First-principles data

compound, symmetry, case, functional, volume per atom [A^3/atom], measured
A15 Mo₃Sn, Pm3̄n, (001) in-plane biaxial strain of -1%, CHGNet 0.3.0 (machine-learned potential), 16.8, -
monoclinic La₂Al₂Se₃S, Pm, -, DFT (PBEsol), 22.8, -
tetragonal MgScHf, I4mm, -, hybrid DFT (HSE06), 23.2, -
In4Te3, R-3m, -, DFT (r2SCAN), 30.7, In4Te3 (Pnnm): volume 31.62 Å³/atom (diffraction)